DFT (r2SCAN) run on orthorhombic AuKO2 (Pmmm), (021) slab finished: γ_surf = 0.32 J/m²
DFT (r2SCAN) run on Ag2TeS3 (Cc) finished: crystal density = 5.14 g cm⁻³, formation energy ΔEcp relative to the most competing phases = -15 meV atom⁻¹, crystal binding energy relative to isolated atoms = 2.90 eV/atom
AFQMC on the volume (with the RPA's size correction) run on rhombohedral B2GaO6Sc (R-3) finished: auxiliary-field QMC bulk modulus B = 182.5 GPa, equilibrium volume V0 from auxiliary-field QMC = 9.27 Å³ per atom, relative change in cell volume on going from DFT to auxiliary-field QMC = -0.1 %
DD-r2SCANH with spin-orbit coupling run on cubic AcFO (F-43m) finished: computed E_gap = 6.93 eV
hybrid DFT (HSE06) run on tetragonal Ag2GeMnS4 (I-4) finished: volume per atom = 22.5 Å³ per atom
DFT (r2SCAN) run on tetragonal NaNb6Se8 (I-42m) finished: magnetic moment = 0.00 μB per atom
optB86b-vdW run on rhombohedral Bi2GeTe4 (R-3m) finished: magnetic moment = 0.00 μB per atom
r2SCAN+rVV10 run on chalcopyrite ZnGeP2 (I-42d) finished: volume per atom = 19.7 Å³ per atom [expt.: volume 20.05 Å³/atom (diffraction)]